DFT-r2SCAN run on La2Sb in I4/mmm, (100) surface, 4.6 Å film finished: computed bandgap energy = 0.00 eV [experimental value: bulk La2Sb (I4/mmm): band gap 0 eV (a metal, no gap)]
SevenNet-l3i5 (machine-learned potential) run on Hf4NbN5 in I4/m, (001) surface, 9.0 Å film finished: surface energy γ = 1.35 J/m2
DFT-r2SCAN run on CsBeCl3 in C2/m, (110) surface, 20.9 Å film finished: E_vac − E_VBM = 6.76 eV
r2SCAN+rVV10 run on Sn2HfSiO6 in R3, ultrathin sheet, 1 layer finished: computed minimum direct energy gap = 4.468 eV
DFT-PBEsol run on ordered MnP0.25Sb0.25As0.5 in Cm finished: heat of formation = -0.27 eV/atom
DFT (LDA) run on MoNi3 in P63/mmc finished: density of states within about 0.4 eV of the Fermi energy = 1.088 states/eV per atom
DFT-r2SCAN run on D019 La3Al finished: heat of formation = -0.27 eV/atom
DFT-PBEsol run on In7Sn2 in P-31m, Pb_Sn, 1 in 6 finished: energy of substitution = 0.05 eV
PET-OMAD-S (machine-learned potential) run on In5CP3N in Cm finished: maximum phonon frequency at Γ (simulation cell) = 508.8 cm^-1
DFT (LDA) run on Hf5In in P-62m, (10-10) surface, 4.7 Å film (remark: doubtful: it includes the strain energy of another functional's geometry) finished: surface energy γ = 2.41 J/m2
DFT-PBEsol run on Cu5Ge in C2/m, (100) surface, 15.3 Å film finished: surface energy γ = 1.63 J/m2
rMS-RPBEl run on CdZn5S4Te2 in P3m1, neutral Zn vacancy (site 5 of 5), 36-atom cell, from the pure elements (remark: doubtful: it includes the strain energy of another functional's geometry) finished: ΔEf = 3.30 eV